## LaLiO4V in P4/nmm, ferromagnetic (100) planes stacked antiferromagnetically
HSE results
net spin moment: 0.0 μB/atom

## Ge2PbV in P3m1, constrained to the PbSiGe2 lattice
GGA-PBEsol results
net spin moment: 0.1 μB/atom

## Mn5S8 in C2/m
RPBE results
net spin moment: 0.2 μB/atom

## Cs6K3MnSb4 in P63/mmc
GGA-PBE results
net spin moment: 0.3 μB/atom

## AsPRb2V in Immm, pressure: 4.5 GPa
GGA-PBE results
net spin moment: 0.4 μB/atom

## Au7Fe in I4/mmm, +2% [110] uniaxial strain
GGA-PBEsol results
net spin moment: 0.0 μB/atom

## Cr3F10Na in Fdd2
r²SCAN results
net spin moment: 0.2 μB/atom

## B6CoFe2Ni3 in Amm2
GGA-PBE results
net spin moment: 0.2 μB/atom

## NiPdPt2 in Pmmm, -1.2% [010] uniaxial strain
DFT-LDA results
net spin moment: 0.0 μB/atom

## NaTiSi2O6 in C2/c, -1.5% uniaxial strain along [100]
GGA-PBE results
net spin moment: 0.1 μB/atom

## AsInNi2O6 in R3, constrained to the InSbNi2O6 lattice
HSEsol results
net spin moment: 0.0 μB/atom

## AlLa2MnO6 in P4/mmm
GGA-PBE results
remark: doubtful
net spin moment: 0.4 μB/atom

## Mg4InCrO7 in P63/mmc
r²SCAN results
net spin moment: 0.2 μB/atom

## N4Ti2VZr in P2/m, under biaxial strain of -1% in the (010) plane
GGA-PBEsol results
net spin moment: 0.1 μB/atom

## BaFe3O7Y in Cmm2
r²SCAN results
net spin moment: 0.4 μB/atom

## stannite-type Cu2MnS4Sn
GGA-PBE results
net spin moment: 0.6 μB/atom
lab value: saturation moment per atom 0.5875 μB (in a saturating field, 1.4 K, vibrating-sample magnetometry)